PBE run on ScCoAs (Pnma) finished: largest atomic moment = 0.59 μB, magnetisation = 0.15 T, size of the spin polarisation at Fermi level = 23 %, lead of parallel spins over the best other order = 11 meV per magnetic atom
r²SCAN+U run on Mn₃Nb₆O₁₁ (P3̄m1) (remark: the magnetic order is undecided) finished: largest atomic moment = 4.21 μB, magnetisation = 0.00 T, lead of parallel spins over the best other order = -29 meV per magnetic atom
r²SCAN run on Li₂CuGeO₄ (P4/nmm) finished: largest atomic moment = 0.63 μB, magnetisation = 0.00 T, lead of parallel spins over the best other order = -29.9 meV per magnetic atom
r²SCAN run on Fe4As3P2S3 (P1) finished: largest atomic moment = 1.15 μB, magnetisation = 0.00 T, lead of parallel spins over the best other order = -14 meV per magnetic atom
r²SCAN run on Fe2MnSb (Fm-3m) finished: largest atomic moment = 3.35 μB, magnetisation = 1.71 T
r²SCAN run on LaTiGe (P4/nmm) finished: largest atomic moment = 0.81 μB, magnetisation = 0.08 T, size of the spin polarisation at Fermi level = 21 %, lead of parallel spins over the best other order = 39.4 meV per magnetic atom
r²SCAN run on KMnFeAs₂ (I4̄m2) finished: largest atomic moment = 3.58 μB, magnetisation = 0.00 T, size of the spin polarisation at Fermi level = 70 %, lead of parallel spins over the best other order = -374 meV per magnetic atom
HSE06 run on MnO (I-4m2) finished: largest atomic moment = 4.00 μB, magnetisation = 0.00 T, lead of parallel spins over the best other order = -207 meV per magnetic atom [observed: MnO (Fm-3m): ordered moment = 4.79 μB (for Mn)]
PBE run on Ni₂(OH)₃Br (P2₁/m) finished: largest atomic moment = 1.53 μB, magnetisation = 0.00 T, lead of parallel spins over the best other order = -16 meV per magnetic atom
r²SCAN+U run on LaFeO₂ (R3̄m) finished: largest atomic moment = 2.72 μB, magnetisation = 0.00 T, lead of parallel spins over the best other order = -14.1 meV per magnetic atom
r²SCAN+U run on KCrF₄ (P4/mmm) finished: largest atomic moment = 2.37 μB, magnetisation = 0.00 T, lead of parallel spins over the best other order = -37 meV per magnetic atom
r²SCAN+U run on Rb₃Co₂O₅ (Cm) (remark: the magnetic order is undecided) finished: largest atomic moment = 2.87 μB, magnetisation = 0.05 T, lead of parallel spins over the best other order = -265 meV per magnetic atom
HSE06 run on K₂RuTaO₆ (P4/mmm) finished: largest atomic moment = 1.47 μB, magnetisation = 0.00 T
HSE06 run on RbPdF₃ (R3̄m) finished: largest atomic moment = 1.43 μB, magnetisation = 0.13 T
r²SCAN run on EuTl₃ (C2/m) finished: largest atomic moment = 6.96 μB, magnetisation = 0.00 T, size of the spin polarisation at Fermi level = 0.0 %, lead of parallel spins over the best other order = -14 meV per magnetic atom
PBEsol run on Rb₃Pd₄F₁₂ (P4/mmm) finished: largest atomic moment = 0.49 μB, magnetisation = 0.00 T, size of the spin polarisation at Fermi level = 0.0 %, lead of parallel spins over the best other order = -10 meV per magnetic atom
r²SCAN+U+rVV10 run on BaLaMnO₄ (I4mm) (remark: the magnetic order is undecided) finished: largest atomic moment = 3.40 μB, magnetisation = 0.47 T, size of the spin polarisation at Fermi level = 100 %, lead of parallel spins over the best other order = 3 meV per magnetic atom
r²SCAN+U+rVV10 run on CuMn₃Cl₈ (C2/m) finished: largest atomic moment = 4.42 μB, magnetisation = 0.64 T, lead of parallel spins over the best other order = 10 meV per magnetic atom
r²SCAN run on CoZn₂Al₂ (I4/mmm) (remark: the magnetic order is undecided) finished: largest atomic moment = 0.49 μB, magnetisation = 0.07 T, size of the spin polarisation at Fermi level = 21 %, lead of parallel spins over the best other order = 0.9 meV per magnetic atom
PBE run on GdMg₇ (Im3̄m) finished: largest atomic moment = 7.32 μB, magnetisation = 0.47 T, size of the spin polarisation at Fermi level = 3 %, lead of parallel spins over the best other order = 2 meV per magnetic atom
r²SCAN run on Cs₂Co₃S₄ (Ibam) finished: largest atomic moment = 2.26 μB, magnetisation = 0.00 T, lead of parallel spins over the best other order = -152 meV per magnetic atom
r²SCAN+U run on NiMnIn2O6 (P21/c) finished: largest atomic moment = 2.73 μB, magnetisation = 0.56 T, lead of parallel spins over the best other order = 4 meV per magnetic atom [observed: ordered moment = 3 μB (for Mn, 1.5 K, neutron powder diffraction)]
r²SCAN+U run on FeTiO₄ (I4₁md) finished: largest atomic moment = 3.39 μB, magnetisation = 0.76 T, lead of parallel spins over the best other order = 21 meV per magnetic atom
r²SCAN run on Al₂CrSe₄ (I4̄) finished: largest atomic moment = 3.51 μB, magnetisation = 0.26 T, lead of parallel spins over the best other order = 0.0 meV per magnetic atom